Simulation summary

compound	space group	case	method	remark	result	experimental value
BaCdOS	Cmcm	on the lattice of BaZnOS	DFT (r2SCAN)	-	lowest optical phonon at the zone centre (negative if imaginary) -64.81 cm⁻¹; mean electronic relative permittivity 5.153; long-wavelength refractive index (mean over directions) 2.270	-
layered hexagonal AlN	#194	input structure in space group P63/mmc	GW (G₀W₀@PBE)	-	computed band gap 4.77 eV	AlN (hexagonal): band gap = 6.2 eV (300 K, direct)
ordered In<sub>0.5</sub>Sc<sub>0.5</sub>N	#156	uniaxial strain ∥ [1-100]: -1%	rev-vdW-DF2	doubtful	hole mass (harmonic mean over directions) 0.509 m_e	-
In<sub>3</sub>Ga<sub>2</sub>P<sub>3</sub>As<sub>2</sub>	#44	+1.5% (010) biaxial strain	DFT (LDA)	-	lattice constant a 4.107 Å; lattice constant b 4.009 Å; lattice constant c 29.22 Å; density 5.016 g/cm³; mean distance to the nearest neighbour 2.465 Å; shortest distance from As to its first shell of neighbours 2.446 Å	-
CdS	#186	-	DFT (r2SCAN)	-	hole mass (harmonic mean over directions) 0.376 m_e	CdS (phase not stated): hole mass = 0.8 m_e (weighted average)
WC-type NbN	#187	-	DFT-PBE	-	volume 10.9 Å³ per atom	volume = 10.44 Å³/atom (diffraction)
CuAl	#221	-	DFT-PBEsol	-	computed band gap 0.00 eV	CuAl (C2/m): band gap = 0 eV (metallic, no gap)
In<sub>2</sub>GaAlSb<sub>4</sub>	#160	-	DFT (LDA)	without LO-TO splitting	top optical phonon 317 cm⁻¹	-
ordered TaGe<sub>0.5</sub>Si<sub>1.5</sub>	#38	-	DFT-PBEsol	-	volume 14.8 Å³ per atom	-
Mo<sub>2</sub>CoNi<sub>2</sub>	#107	cell parameters taken from Fe<sub>2</sub>CoNi<sub>2</sub>	AM05	-	density of states within about 0.2 eV of the Fermi level 0.997 states/eV per atom; spin polarisation near the Fermi level -42.80 %; largest spin moment on one atom 0.892 μB	-
CrF<sub>2</sub>	#14	uniaxial strain ∥ [100]: +2.25%	DFT (r2SCAN)	-	largest spin moment on one atom 3.769 μB; energy relative to the unstrained cell 0.866 meV/atom; uniaxial stress, positive in tension 1.216 GPa	unstrained CrF2 (P21/c): ordered moment = 3.96 μB (for Cr, 4.2 K)
FeAl	Pm-3m	+2% biaxial strain in the (110) plane	DFT-PBEsol	doubtful	mean in-plane stress, positive in tension 7.421 GPa	-